{"formula": "Ga2O3", "sg": "Ia-3", "xc": "PBEsol", "static dielectric constant": 13, "experiment": "Ga2O3 (β, monoclinic, C2/m): static permittivity 10"}
{"formula": "Mg2Cd5S7", "sg": "R3m, #160", "xc": "MACE-MPA-0 (machine-learned potential)", "lowest optical phonon at the zone centre (negative if imaginary) [cm⁻¹]": 22.05}
{"formula": "W2NiPt", "sg": "Pmmm", "xc": "MACE-MPA-0 (machine-learned potential)", "lowest optical phonon at the zone centre (negative if imaginary) [cm⁻¹]": 66.92}
{"formula": "CaO2", "sg": "Immm", "xc": "optB88-vdW", "lowest optical phonon at the zone centre (negative if imaginary) [cm⁻¹]": 221.5}
{"formula": "AgMg2InO4", "sg": "I-42m", "xc": "PBEsol", "bulk modulus [GPa]": 110}
{"formula": "Ni3InSn2", "sg": "P6/mmm, #191", "case": "(0001)-plane biaxial strain: -3%", "xc": "r2SCAN", "lattice constant a [Å]": 5.118, "lattice constant c [Å]": 4.303, "density [g/cm³]": 8.986, "mean distance to the nearest neighbour [Å]": 2.576, "shortest distance from Sn to its first shell of neighbours [Å]": 2.610, "longest distance from Sn to its first shell of neighbours [Å]": 2.610}
{"formula": "Cd3Zn3S5Te", "sg": "P3m1, #156", "xc": "BEEF-vdW", "volume [Å³/atom]": 25}
{"formula": "ZrTiPt2Si2", "sg": "P-4m2, #115", "xc": "PBEsol", "calculated smallest direct gap [eV]": 1.143}
{"formula": "Ti3Fe", "sg": "Immm, #71", "xc": "WC", "density of states within about 0.2 eV of the Fermi level [states/eV per atom]": 1.110, "mean Fermi velocity [10⁵ m/s]": 2.291}
{"formula": "Cs2LiOCl", "sg": "P4/mmm, #123", "xc": "HSE06", "calculated band gap [eV]": 3.2}
{"formula": "CsBa2O6I", "sg": "R3, #146", "xc": "r2SCAN", "mean electronic relative permittivity": 3.107, "long-wavelength refractive index (mean over directions)": 1.763, "birefringence (extraordinary less ordinary index)": -0.039}
{"formula": "Cd2Hg2Se2STe", "sg": "Pm", "xc": "r2SCAN", "highest zone-centre vibration of the computed cell [cm⁻¹]": 242.3, "energy of mixing from Cd2Hg2Se3Te and Cd2Hg2S3Te in the Pm structure [meV/atom]": 2.019}
{"formula": "chalcopyrite ZnSnP2", "case": "at 2 GPa", "xc": "HSE06", "calculated band gap [eV]": 1.9, "experiment": "ZnSnP2 (chalcopyrite, I-42d) at ambient pressure: band gap 1.6 eV (direct, approximate value)"}
{"formula": "Ti2Pt2GeSn", "sg": "R3m, #160", "xc": "PBEsol", "volume [Å³/atom]": 18}
{"formula": "ordered Ba0.5Ca0.5S", "sg": "R-3m, #166", "case": "(0001)-plane biaxial strain: +1.6%", "xc": "HSE06", "calculated smallest direct gap [eV]": 3.560, "energy relative to the unstrained cell [meV/atom]": 3.877, "mean in-plane stress, positive in tension [GPa]": 1.374}
{"formula": "BaNb2O6", "sg": "C2/m", "case": "-0.8% uniaxial strain along [001]", "xc": "SevenNet-l3i5 (machine-learned potential)", "volume [Å³/atom]": 16, "experiment": "unstrained BaNb2O6 (P21/c): volume 13.86 Å³/atom (diffraction)"}
{"formula": "alpha-SnS", "sg": "Pnma", "case": "+2.4% biaxial strain in the (010) plane", "xc": "HSE06", "calculated smallest direct gap [eV]": 1.933, "experiment": "unstrained SnS (orthorhombic, Pnma): smallest direct gap 1.3 eV"}
{"formula": "BaPd", "sg": "P63/mmc, #194", "xc": "HSE03", "volume [Å³/atom]": 32}
{"formula": "Sn8PbGe", "sg": "P4/m, #83", "xc": "MACE-MPA-0 (machine-learned potential)", "remark": "doubtful: it relaxed to a cell whose proportions differ from the given one's by over 8%", "volume [Å³/atom]": 27}
{"formula": "wurtzite BP", "sg": "P63mc", "xc": "HSE06", "calculated band gap [eV]": 1.7, "experiment": "BP (zinc blende, F-43m): band gap 2.0 eV"}
{"formula": "ordered MgS0.5Te0.5", "sg": "P3m1, #156", "xc": "PET-MAD-S 1.6 (machine-learned potential)", "volume [Å³/atom]": 28}
{"formula": "Ba2ZrSnO6", "sg": "Fm-3m, #225", "xc": "LDA", "calculated band gap [eV]": 4.4, "experiment": "BaZr0.5Sn0.5O3 (alloy, Pm-3m): band gap 4.2 eV (UV-vis diffuse reflectance at room temperature)"}
{"formula": "MgCdAl4O8", "sg": "F-43m, #216", "xc": "vdW-DF2", "volume [Å³/atom]": 11}
{"formula": "Cu2SnBr6", "sg": "R-3, #148", "case": "at 8 GPa", "xc": "LDA+U", "volume [Å³/atom]": 20}
{"formula": "CdTiO3", "sg": "R3c, #161", "case": "in the MgTiO3 lattice", "xc": "SCAN0", "calculated band gap [eV]": 5.2, "experiment": "unstrained CdTiO3 (phase not stated): band gap 2.8 eV"}
{"formula": "Ta3NbN4", "sg": "Pmm2", "xc": "PBEsol", "bulk modulus [GPa]": 357}
{"formula": "Bi3InSe6", "sg": "R3m, #160", "xc": "optB88-vdW", "lowest optical phonon at the zone centre (negative if imaginary) [cm⁻¹]": 18.29}
{"formula": "NaNiO2", "sg": "P21/c, #14", "case": "applied [100]–[010] shear of +4.5%", "xc": "PET-OMat-S (machine-learned potential)", "remark": "without LO-TO splitting", "highest zone-center phonon frequency [cm-1]": 550}
{"formula": "AgZnBi", "sg": "C2/m, #12", "xc": "PBEsol", "bulk modulus [GPa]": 63}
{"formula": "MgTi3C", "sg": "Pm-3m, #221", "xc": "HSE06", "calculated band gap [eV]": 0.0}
{"formula": "FrRbSe4", "sg": "C2/m, #12", "xc": "HSE12s", "remark": "doubtful: it relaxed to a cell whose proportions differ from the given one's by over 8%", "density of states within about 0.4 eV of the Fermi level [states/eV per atom]": 0.356}
{"formula": "La3Sn", "sg": "Pm-3m, #221", "xc": "HSE06", "remark": "doubtful", "mean Fermi velocity [10⁵ m/s]": 3.777}